Simulation summary

* TlHg₂GaSe₄ (thallium mercury gallium selenide) in I222: r²SCAN formation energy -0.46 eV/atom
* Na₂H(BH₄) in Pmc2₁: LDA volume 10.5 Å³/atom
* BeClF in Cmc2₁: r²SCANh volume 17.2 Å³/atom
* intermetallic MnPt₁₅Al₄ in Cmmm: r²SCAN (remark: the magnetic order is undecided) magnetic moment 0.00 μB/atom
* Sr2NiPtO6 in C2/m: r²SCAN+U (remark: the magnetic order is undecided) largest atomic moment 1.65 μB, magnetisation 0.00 T, size of the spin polarisation at Fermi level 0.0 %, lead of parallel spins over the best other order -4 meV per magnetic atom
* PH₂Cl₃ in P1: r²SCAN+D3 formation energy -0.54 eV/atom
* CsLaCu2Se4 in Pc: r²SCAN+rVV10 computed least direct gap 1.41 eV
* intermetallic MnRh in Pm3̄m: r²SCAN density 9.38 g/cm³, cohesive energy 4.75 eV/atom, states at Fermi level 0.82 per eV per atom
* MoCl₃ (molybdenum chloride) in P6̄2m: vdW-DF3-opt2 volume 23.9 Å³/atom [experiment: MoCl3 (C2/c): volume = 22.32 Å³/atom (diffraction)]
* ClF₃ in Imm2: r²SCAN+rVV10 density 2.43 g/cm³, energy above competing phases 45 meV/atom, cohesive energy 1.68 eV/atom [experiment: ClF3 (solid, Pnma): density = 2.53 g/cm³ (153 K)]
* Li₂BaHfSi₂O₈ in P312: HSE formation energy -2.82 eV/atom
* ordered EuMg₀.₅Zn₀.₅ in Fm3̄m: GGA-PBE density 5.65 g/cm³, energy above competing phases 36 meV/atom, cohesive energy 1.79 eV/atom, states at Fermi level 0.85 per eV per atom
* AgGaP2Se6 in P-31c: r²SCAN volume 24.8 Å³/atom [experiment: volume = 23.44 Å³/atom (diffraction)]
* SiTe₂ in C222: rev-vdW-DF2 formation energy 0.02 eV/atom
* ScAuSb (scandium gold antimonide) in F4̄3m: r²SCAN volume 23.3 Å³/atom
* MoP₂O₇ in C2: r²SCAN density 3.73 g/cm³, energy above competing phases 20 meV/atom, cohesive energy 5.45 eV/atom